Simulation summary

Calculations on HfZrSi$_2$As$_2$ (P4mm) with optPBE-vdW (remark: doubtful) yield a D(E) averaged from about 0.2 eV below to about 0.2 eV above E$_F$ of 0.347 states/eV per atom.

With r²SCAN, we obtain for InGa$_5$AlSb$_7$ (R3m) (remark: doubtful: the gap is so narrow that the bands may be inverted) an effective mass of electrons of 0.02 m_e.

With GGA-PBEsol, we obtain for YInSc2Ga2N6 (Cm) a ΔE$_f$ of -0.95 eV/atom.

With r²SCAN, we obtain for SrYScTe$_4$ (P2/m) (+2.4% biaxial strain in the (001) plane) an E$_{strain}$ of 8.663 meV per atom and a mean in-plane normal stress in the tension-positive convention of 1.560 GPa.

Calculations on BaTiNb$_2$O$_8$ (P-3m1) (+1.5% uniaxial strain along [11-20]) with GGA-PBEsol (remark: without LO-TO splitting) yield a highest Γ-point phonon frequency of 940 1/cm.

With r²SCAN, we obtain for V5WC3 (P3m1) a D(E) averaged from about 0.2 eV below to about 0.2 eV above E$_F$ of 0.520 states/eV per atom.

With GGA-PBEsol, we obtain for HfNb2O7 (Pa-3) a minimum optical phonon frequency ω$_{min}$ at the Γ point (imaginary modes negative) of 46.38 1/cm, an ε$_∞$ (isotropic average) of 3.499, a direction-averaged n(0) of 1.871 and a linear birefringence (e-ray index minus o-ray index) of 0.000.

Calculations on Na3Ca3P2Sb (P-62m) with HSE06 (remark: doubtful: it includes the strain energy of another functional's geometry) yield a ΔE$_f$ of -0.83 eV/atom.

With GGA-PBEsol, we obtain for GaAlBAs$_3$ (Imm2) an average volume per atom of 19.5 Å³ per atom.

Calculations on Na$_2$YAgBr$_6$ (R3) with HSE06 yield an average volume per atom of 32.5 Å³ per atom.

Calculations on D022 TaNi$_3$ (-2.4% biaxial strain in the (001) plane) with BEEF-vdW yield an average volume per atom of 12.2 Å³ per atom. As measured, unstrained TaNi3 (I4/mmm) has a volume of 12.26 Å³/atom (diffraction).

With GGA-PBEsol, we obtain for MgSiPSb (Cc) a ΔE$_f$ of -0.20 eV/atom.

With GGA-PBEsol, we obtain for TaW2B6 (R-3m) a ΔE$_f$ of -0.34 eV/atom.

Calculations on LaAlCO (P6$_3$mc) with GGA-PBEsol yield a B$_0$ of 137 GPa.

Calculations on GaSiS (R-3m) with rev-vdW-DF2 yield an average volume per atom of 21.7 Å³ per atom.

Calculations on Pd$_2$Ni (I4/mmm) with EAM (force field) yield an average volume per atom of 13.7 Å³ per atom.

With PBEsol+D3(BJ), we obtain for MgCdZn2S4 (P-42m) (-2% biaxial strain in the (001) plane) an E$_{strain}$ of 3.876 meV per atom and a mean in-plane normal stress in the tension-positive convention of -1.452 GPa.

With LDA, we obtain for ZrSe$_5$ (Cmcm) (remark: without LO-TO splitting) a highest Γ-point phonon frequency of 307 1/cm.

With r²SCAN, we obtain for CuGaSn (P4/nmm) a 300 K lattice-scattering resistivity in the basal plane of 9.448 micro-ohm cm, a phonon contribution to the c-axis resistivity at room temperature of 12.69 micro-ohm cm, an e-ph coupling constant of 0.544 and an electron MFP at room temperature of 10.15 nm.

With HSE06, we obtain for Ga$_2$Al$_3$As$_5$ (R3m) a calculated minimum direct band gap of 1.984 eV.

With GGA-PBEsol, we obtain for SrMg$_2$TeO$_6$ (R-3) (remark: without LO-TO splitting) a highest Γ-point phonon frequency of 720 1/cm.

With GGA-PBEsol, we obtain for Li5PS (P4/mmm) an ε(0) of 14.5.

Calculations on HfO2 (P42/nmc) with PET-OMAD-S (machine-learned potential) yield a Tr(κ$_L$)/3 at room temperature of 3.949 W m⁻¹ K⁻¹, a basal-plane (⊥ c) lattice thermal conductivity at room temperature of 4.301 W m⁻¹ K⁻¹, a phonon thermal conductivity along the c-axis at room temperature of 3.245 W m⁻¹ K⁻¹ and a mean κ$_{lat}$ of the monoisotopic crystal at room temperature of 3.952 W m⁻¹ K⁻¹. Measurements on HfO2 (monoclinic, P21/c) find a thermal conductivity of 1.14 W/(m K). Measurements on HfO2 (phase not stated) find a thermal conductivity of 1.73 W/(m K) (ceramic, density 9.0 g/cm3).

With PET-OMat-S (machine-learned potential), we obtain for C15 NbCr$_2$ (Fd-3m) (+2.4% uniaxial strain along [110]) an average volume per atom of 14.1 Å³ per atom. Measurements on unstrained NbCr2 (Fd-3m) find a volume of 14.13 Å³/atom (diffraction).

With EAM (force field), we obtain for Pt$_8$Pd (I4/mmm) an average volume per atom of 15.0 Å³ per atom.

Calculations on Sn$_3$SeS$_5$ (P3m1) with HSE06+D3(BJ) yield a calculated band gap E$_g$ of 1.63 eV.

With MACE-MPA-0 (machine-learned potential), we obtain for In$_3$GaAsSb$_3$ (R3m) an average volume per atom of 32.9 Å³ per atom.

With r2SCAN+D3(BJ), we obtain for Nb$_2$CSe$_2$ (R-3m) (remark: without LO-TO splitting) a highest Γ-point phonon frequency of 564 1/cm.

Calculations on BeZn$_3$TeS$_3$ (Cm) with r²SCAN yield a mass density of 4.421 g/cm³, an average distance from each atom to its closest neighbor of 2.252 angstrom, an a-axis length of 7.739 angstrom, a cell parameter along the b axis of 7.690 angstrom, a length of lattice vector c of 6.612 angstrom and a lattice angle β of the conventional cell of 125.0 °.

With GGA-PBEsol, we obtain for Pt$_6$SiGe$_3$ (C2/m) (+1.6% uniaxial strain along [100], other dimensions held) a D(E) averaged from about 0.2 eV below to about 0.2 eV above E$_F$ of 0.380 states/eV per atom, an E$_{strain}$ of 3.423 meV per atom and a uniaxial tensile stress (negative in compression) of 4.241 GPa.

With HSE06, we obtain for Sn2Si3C3 (Pm) a calculated band gap E$_g$ of 0.00 eV.

Calculations on cubic perovskite BaMoO$_3$ (Pm-3m) (+1% uniaxial strain along [001]) with WC yield an average volume per atom of 13.0 Å³ per atom.